Computed values

Task: estimate the HISS result for tetragonal Nb3Ti3C4N2 (#99).
Answer: electronic DOS in a window of about ±0.4 eV centered on the Fermi energy 0.272 states/eV per atom

Q: What does SevenNet-l3i5 (machine-learned potential) give for rhombohedral Ba4OSe3 (#166)?
A: The cell volume per atom is 32.9 A^3/atom.

Task: estimate the MACE-MPA-0 (machine-learned potential) result for ScCoNi2B2 (Cccm).
Answer: formation enthalpy -0.54 eV/atom

Q: What does DFT-r2SCAN give for rhombohedral GeSi7 (#146) (lattice fixed to that of SnSi7)?
A: The electronic DOS in a window of about ±0.2 eV centered on the Fermi energy is 0.041 states/eV per atom.

Task: estimate the DFT-PBEsol result for tetragonal Ag3Co4Ti (#139) (remark: doubtful).
Answer: crystal density 9.479 g/cc, nearest-neighbor distance averaged over all atoms 2.622 angstrom, lattice parameter a 3.761 angstrom, c lattice constant 15.04 angstrom and mean bond length between the Ag site and its 8 nearest neighbours 2.651 angstrom

Q: What does DFT-HSE06 give for rhombohedral Y4Ba3O9 (#146)?
A: The calculated band gap is 4.93 eV.
When it is measured, the band gap is 5.59 eV (powder, diffuse reflectance).

Task: estimate the DFT-HSE06 result for cubic Zn7Ta (#225).
Answer: calculated band gap 0.00 eV

Q: What does DFT-HSE06 give for orthorhombic ZnHgCd2Se3S (#25) ((001) in-plane biaxial strain of -1.2%)?
A: The lattice parameter a is 4.143 angstrom, the cell length b is 8.381 angstrom, the c lattice constant is 6.072 angstrom, the crystal density is 5.984 g/cc, the nearest-neighbor distance averaged over all atoms is 2.521 angstrom and the minimum first-shell coordination distance d_min of Hg is 2.645 angstrom.

Q: What does DFT-PBEsol give for InNi2Si2 (I4/mmm)?
A: The cell volume per atom is 14.5 A^3/atom.

Task: estimate the DFT-HSE06 result for hexagonal AgPdN2 (#194).
Answer: calculated band gap 0.00 eV

Q: What does DFT-r2SCAN give for K5AuO2S (P4/mmm)?
A: The wavenumber of the lowest-lying optical phonon at the Brillouin zone centre (negative if imaginary) is 50.39 cm⁻¹.

Task: estimate the DFT-PBEsol result for hexagonal PtLaTe (#187).
Answer: wavenumber of the lowest-lying optical phonon at the Brillouin zone centre (negative if imaginary) -28.59 cm⁻¹